First-principles data

Calculations on CsLi$_{2}$Cl$_{2}$I [P2$_{1}$/m] with HSE06 yield a calculated smallest direct gap of 5.808 eV.
With HSE12, we obtain for TlNaTeBr$_{4}$Cl$_{2}$ [C2] (at the lattice parameters of KNaTeBr$_{4}$Cl$_{2}$) a calculated smallest direct gap of 3.394 eV.
Calculations on LaSi$_{2}$NbO$_{8}$ [I$\bar{4}$] with HSE06 yield a calculated smallest direct gap of 3.922 eV.
With r²SCAN, we obtain for rhombohedral potassium niobate [R3m] (+1% [1$\bar{1}$00] uniaxial strain) (remark: doubtful: the cells may differ in a second way, such as a distortion that only some of them made, so their differences needn't come from the stated change) a calculated smallest direct gap of 3.536 eV.
When BiInS3 (Pnma) is measured, the band gap is 1.3 eV (film, 500 nm, optical absorption). Calculations on the bismuth indium sulfide BiInS$_{3}$ [P2$_{1}$/m] (+1.6% (010) biaxial strain, out-of-plane dimension fixed) with r²SCAN yield a calculated smallest direct gap of 1.985 eV.
Calculations on the yttrium palladium arsenide YPdAs [F$\bar{4}$3m] with evGW0@r2SCAN yield a calculated smallest direct gap of 0.696 eV.
With evGW0@r2SCAN, we obtain for BaScLiSSe2 [Cmcm] (+1% biaxial strain in the (100) plane) a calculated smallest direct gap of 3.181 eV.
With HSE06, we obtain for HgGaAlS3Se [P1] (-1% biaxial strain in the (010) plane) a calculated smallest direct gap of 2.560 eV.
Calculations on ZnIn3SbTe4 [P1] with r2SCAN+D3(BJ) yield a calculated smallest direct gap of 1.216 eV.
With OFR2, we obtain for Si$_{5}$GeSn$_{4}$ [I$\bar{4}$m2] (pressurized to 4 GPa) a calculated smallest direct gap of 0.347 eV.
Measurements on AlP (zincblende, F-43m) at ambient pressure find a smallest direct gap of 3.62 eV (300 K, excitonic gap, photoluminescence). Calculations on 2H-aluminum phosphide (pressurized to 6 GPa) with AK13 yield a calculated smallest direct gap of 3.757 eV.
Calculations on SnGeSTe [R3m] with evGW0@r2SCAN (remark: doubtful: the gap is so narrow that the bands may be crossed or inverted) yield a calculated smallest direct gap of 0.112 eV.
Calculations on the rubidium sodium indium fluoride Rb$_{2}$NaInF$_{6}$ [I4/m] ((110)-plane biaxial strain: +3.6%) with HISS+SOC yield a calculated smallest direct gap of 8.702 eV.
Calculations on the potassium sodium iridium hydride K$_{2}$NaIrH$_{6}$ [Fm$\bar{3}$m] ((110)-plane biaxial strain: +0.8%) with DSH yield a calculated smallest direct gap of 5.894 eV.
Experiment gives unstrained InP (zincblende, F-43m) a band gap of 1.42 eV (direct). With GLLB-SC, we obtain for zinc-blende indium phosphide (+2% (110) biaxial strain, out-of-plane dimension fixed) a calculated smallest direct gap of 0.978 eV.
In experiments on Li3VO4 (Pmn21), the optical gap is 3.87 eV (single crystal, UV-visible transmission edge). Calculations on lithium orthovanadate (Li$_{3}$VO$_{4}$) [P$\bar{4}$3m] with HSE06 yield a calculated smallest direct gap of 5.515 eV.
Calculations on Cd$_{2}$SeTe [P3m1] with PBE0+SOC yield a calculated smallest direct gap of 1.393 eV.
Calculations on tetragonal KRb2F3 [I4/mmm] with HSE06 yield a calculated smallest direct gap of 5.078 eV.
With HSE06, we obtain for Mg2CdZn3Se6 [P3m1] (on the lattice of Mg2CdZn3S6) a calculated smallest direct gap of 2.780 eV.
With HSE06, we obtain for Ga$_{2}$GeTe [I$\bar{4}$2d] ((001)-plane biaxial strain: +2%) a calculated smallest direct gap of 0.761 eV, an energy relative to the unstrained cell of 5.777 meV/atom and a mean in-plane stress, positive in tension of 1.679 GPa.
With DD-r2SCANH, we obtain for the rubidium silver copper sulfide RbAg$_{2}$CuS$_{2}$ [I4/mmm] (at the lattice parameters of RbNa$_{2}$CuS$_{2}$) a calculated smallest direct gap of 2.364 eV.
Calculations on AlBAs$_{2}$ [R3m] with PBE0 yield a calculated smallest direct gap of 2.082 eV.
Calculations on the indium titanium oxide In$_{2}$Ti$_{2}$O$_{7}$ [C2/m] (-3% (001) biaxial strain, out-of-plane dimension fixed) with CAM-B3LYP+SOC yield a calculated smallest direct gap of 8.283 eV, an energy relative to the unstrained cell of 29.41 meV/atom and a mean in-plane stress, positive in tension of -12.20 GPa.
With LDA, we obtain for Mg2GeSiAs4 [I-4] (on the lattice of Mg2SnSiAs4) a calculated smallest direct gap of 0.691 eV.